With r2SCAN+rVV10, we obtain for MgGa2S4 in I-4 a volume of 21.8 Å³ per atom. Measurements on MgGa2S4 (C2/c) find a volume of 20.81 Å³/atom (diffraction).
With r2SCAN+rVV10, we obtain for Ni4NaO4F in No. 139 a volume of 9.3 Å³ per atom.
Calculations on Ac3CmBi4 in No. 139 with DFT (r2SCAN) yield a volume of 39.4 Å³ per atom.
Calculations on Nb2ZrB4 in No. 71 with DFT-PBE yield a volume of 10.9 Å³ per atom.